Simulation summary

[rev-vdW-DF2] YAl5N6 (P-3m1), at 8 GPa: volume = 9.1 Å³/atom
[WC] GaScCu₂O₄ (P3̄1m): calculated band gap = 1.46 eV
[EAM (force field)] ZrCu (Pm3̄m), (111) plane strained biaxially by -1.5%: lowest optical phonon at the zone centre (negative if imaginary) = 188.3 cm⁻¹
[PBE0@PBE] beta-tridymite silicon dioxide (P6₃/mmc), (0001) plane strained biaxially by +2.4%: calculated smallest direct gap = 7.730 eV; vs experiment: unstrained SiO2 (P42/mnm): optical gap 8.75 eV (single crystal, 290 K, optical absorption threshold)